First-principles data

[r2SCAN+rVV10] Cu2CdGeTeSe3 in Cm, No. 8: volume = 24.1 Å³ per atom
[DFT-r2SCAN] NaMn3V4O12 in Im-3, No. 204: volume = 9.8 Å³ per atom
[DFT-r2SCAN] HfCr2B2 in I4/mmm, No. 139: volume = 10.7 Å³ per atom
[DFT-r2SCAN] Zr2Ir in I4/mcm, No. 140: volume = 20.4 Å³ per atom
[DFT-r2SCAN] Fe4Al3Si in I4/mmm, No. 139: volume = 11.7 Å³ per atom
[DFT-r2SCAN] NiRh6Ga5 in Immm: volume = 13.3 Å³ per atom
[DFT-PBEsol] FeB-type hafnium monosilicide: volume = 16.7 Å³ per atom [observed: volume 16.97 Å³/atom (diffraction)]
[DFT-r2SCAN] TaMn in Pm-3m: volume = 14.1 Å³ per atom
[DFT-r2SCAN] NiPdSi2 in Pmc21: volume = 13.4 Å³ per atom
[DFT-r2SCAN] sodium carbodiimide in C2/m, No. 12: volume = 12.8 Å³ per atom
[revTPSS] Sc4PdZn3 in P4/mmm, No. 123: volume = 18.0 Å³ per atom
[DFT-r2SCAN] RhRuO4 in Cmmm, No. 65: volume = 10.4 Å³ per atom
[r2SCAN+U] SrNi2(AsO4)2 in R-3, No. 148: volume = 12.1 Å³ per atom
[DFT-r2SCAN] CaMg2Ni9 in R-3m, No. 166: volume = 13.1 Å³ per atom
[DFT-r2SCAN] BiScO4 in P2/c, No. 13: volume = 12.6 Å³ per atom
[r2SCAN+rVV10] RbTl2Bi in Fm-3m, No. 225: volume = 33.5 Å³ per atom
[r2SCAN+rVV10] K2Mg3S4 in P2/c, No. 13: volume = 24.7 Å³ per atom
[DFT-r2SCAN] MnPd15Sn4 in P4/mmm, No. 123: volume = 15.8 Å³ per atom
[HSE06+D3] CuCdGaS3 in Cc: volume = 20.1 Å³ per atom
[r2SCAN+rVV10] Si4Te3Se in P2/c, No. 13: volume = 23.8 Å³ per atom
[vdW-DF-cx] Hf2Te3 in R-3, No. 148: volume = 26.9 Å³ per atom
[r2SCAN+rVV10] SrYScTe4 in P2/m, No. 10: volume = 34.2 Å³ per atom
[DFT-HSE06] Hg3MnS4 in R3m, No. 160: volume = 25.1 Å³ per atom
[r2SCAN+rVV10] TlBi2F7 in Cmmm, No. 65: volume = 18.7 Å³ per atom